When trigonal YInSe3 (yttrium indium selenide) (space group P3m1) is calculated with evGW@r2SCAN, the calculated widest gap near the Fermi level is 1.718 eV and the calculated gap between filled and empty levels is 1.718 eV.
When monoclinic ZrHfLaKO6 (space group Cm) is calculated with HSE06 hybrid DFT (remark: doubtful: it includes the strain energy of another functional's geometry), the energy of mixing from KLaZr2O6 and KLaHf2O6 in the C2/m structure is 0.201 meV/atom.
When ScIn2Ga3N6 (space group P3m1) is calculated with DFT-LDA (remark: doubtful: it includes the strain energy of another functional's geometry), the formation energy is -0.71 eV per atom.
We ran HSE06+D3 on monoclinic AlIn3Br12 (aluminum indium bromide) (space group C2) and found that its mean distance from In to its 6 nearest neighbours is 2.685 Å and its mean distance from Al to its 6 nearest neighbours is 2.511 Å.
We ran PET-OMat-S (machine-learned potential) on BaAl2Sn2 (space group I4/mmm) and found that its lowest optical phonon at the zone centre (negative if imaginary) is 39.83 cm⁻¹.
When a (100)-oriented surface of ferruccite (sodium fluoborate) (space group Cmcm) (slab thickness = 3.4 Å) is calculated with DFT-LDA, the ionization energy is 9.51 eV.
When substitutional indium on the germanium site in monoclinic Ta2GeO6 (space group Cc) (substituted fraction x = 1/4) is calculated with r2SCAN meta-GGA, the net spin moment of the cell is 1 μB.
When triclinic Au3Ge2 (gold germanide) (space group P-1) is calculated with r2SCAN meta-GGA, the density of states within about 0.2 eV of the Fermi level is 0.326 states/eV per atom.
When substitutional manganese on the niobium site in hexagonal Nb-Au compound NbAu2 (space group P6/mmm) (substituted fraction x = 1/9) is calculated with OFR2, the density of states within about 0.4 eV of the Fermi level is 0.394 states/eV per atom, the spin polarisation near the Fermi level is 7.14 % and the largest spin moment on one atom is 4.049 μB.
We ran DFT-LDA on the neutral magnesium vacancy (next to 10 Mg and 2 Y) in rhombohedral Mg-Y compound Mg5Y (space group R32) (24-atom host supercell) and found that its density of states within about 0.4 eV of the Fermi level is 0.596 states/eV per atom.
When ScMnPt2 (space group I4/mmm) is calculated with r2SCAN meta-GGA, the lattice constant a is 4.182 Å, the lattice constant c is 7.372 Å, the density is 12.62 g/cm³, the mean distance to the nearest neighbour is 2.787 Å and the shortest distance between two atoms is 2.787 Å.
When monoclinic Ti2V2Si3 (titanium vanadium silicide) (space group C2/m) is calculated with MACE-MPA-0 (machine-learned potential), the bulk modulus is 152 GPa.
When GaN (P63mc) is measured, the volume is 11.52 Å³/atom (diffraction). When rock-salt gallium(III) nitride is calculated with r2SCAN meta-GGA, the volume is 9.4 Å³ per atom.
When a neutral Sn interstitial in SrZnGa2Sn (space group Imm2) (25-atom cell) is calculated with optB88-vdW, the density of states within about 0.4 eV of the Fermi level is 0.320 states/eV per atom.
We ran r2SCAN+SOC on a neutral Ti vacancy (15-fold site) in Ti5Pt3 (space group P63/mcm) (32-atom cell) and found that its density of states within about 0.4 eV of the Fermi level is 0.997 states/eV per atom.
When substitutional oxygen on the nitrogen site in tetragonal YZr4N4 (yttrium zirconium nitride) (space group I4/m) (substituted fraction x = 1/16) is calculated with DFT (PBEsol), the substitution energy is -1.50 eV.
When Mg8Ru3RhIr2Au2 (space group Pm) is calculated with PET-OMAD-S (machine-learned potential), the transverse speed of sound in a polycrystal is 2.469 km/s and the elastic Debye temperature is 332.5 K.
We ran LDA (VWN)+SOC on hexagonal LaFI2 (space group P63/mmc) and found that its calculated band gap is 2.13 eV.
We ran r2SCAN+rVV10 on the neutral magnesium vacancy (next to 6 Mg and 8 Rh) in rhombohedral Mg-Ti-Rh compound Mg3TiRh4 (space group R-3m) (32-atom cell, chemical potentials of the pure elements) (remark: doubtful: it includes the strain energy of another functional's geometry) and found that its formation energy is 3.52 eV.
We ran r2SCAN meta-GGA on substitutional silver on the magnesium site (site 3 of 4) in rhombohedral Mg4Zn3O7 (magnesium zinc oxide) (space group R3m) (25% Ag doping) and found that its net spin moment of the cell is 1 μB and its largest spin moment on one atom is 0.374 μB.
When tetragonal BaTiRhP2 (barium titanium rhodium phosphide) (space group I-4m2) is calculated with vdW-DF-C09, the density of states within about 0.4 eV of the Fermi level is 0.484 states/eV per atom.
We ran rev-vdW-DF2 on Au substituting for Ag in Ca3Ag3As2Sb (space group P31m) (1 in 18) and found that its substitution energy is -0.15 eV.
When Zn substituting for Al in C11b Cr2Al (space group I4/mmm) (1 in 9) is calculated with DFT (PBEsol), the substitution energy is 0.85 eV.
As measured, undoped MgSiP2 (chalcopyrite, I-42d) has a band gap of 2.03 eV. We ran HSE06 hybrid DFT on substitutional molybdenum on the magnesium site in chalcopyrite magnesium silicon phosphide (space group I-42d) (6.25% Mo doping) (remark: doubtful) and found that its calculated widest gap near the Fermi level is 1.083 eV.
When neutral antisite beryllium on the zinc sublattice (site 2 of 3) in rhombohedral Be2Zn3Se5 (beryllium zinc selenide) (space group R3m) (40-atom host supercell) is calculated with HSE06 hybrid DFT, the calculated widest gap near the Fermi level is 3.057 eV and the calculated gap between filled and empty levels is 3.057 eV.
We ran HSE06 hybrid DFT on Fe substituting for V in ZrTi3V2C6 (space group C2/m) (1 in 6) and found that its density of states within about 0.4 eV of the Fermi level is 0.198 states/eV per atom, its spin polarisation near the Fermi level is 14.82 % and its largest spin moment on one atom is 2.794 μB.
When substitutional bismuth on the magnesium site in monoclinic Mg2Pb3S5 (magnesium lead sulfide) (space group C2/m) (substituted fraction x = 1/6) is calculated with r2SCAN meta-GGA, the lattice constant a is 6.855 Å, the lattice constant b is 3.968 Å, the lattice constant c is 17.43 Å, the mean distance from the doped site to its 6 nearest neighbours is 2.821 Å and the change in volume per atom is 2.386 %.
We ran DFT (PBEsol) on rhombohedral Zr-Fe-Ni-Pd compound ZrFeNiPd3 (space group R3m) (remark: doubtful: the cell and its end members may not have kept one structure) and found that its energy of mixing from ZrFeNi4 and ZrFePd4 in the F-43m structure is -1.209 meV/atom.
When a (100)-oriented surface of tetragonal TaGdNaKO5 (space group P4/nmm) (slab thickness = 11.3 Å) is calculated with HISS, the largest spin moment on one atom is 6.947 μB.
When rhombohedral Mn-Fe-Co compound Mn3Fe3Co (space group R3m) is calculated with PET-OMat-S (machine-learned potential) (remark: not the ground state), the formation energy is 0.06 eV per atom.
We ran DFT (PBEsol) on the neutral rhodium vacancy in hexagonal La-Rh-Ga compound LaRhGa (space group P63/mmc) (24-atom cell, chemical potentials of the pure elements) and found that its formation energy is 1.80 eV.
We ran HSE06 hybrid DFT on the neutral cobalt vacancy (6-fold site) in cubic Ti4Co7Ge6 (titanium cobalt germanide) (space group Im-3m) (34-atom host supercell) and found that its density of states within about 0.4 eV of the Fermi level is 0.506 states/eV per atom.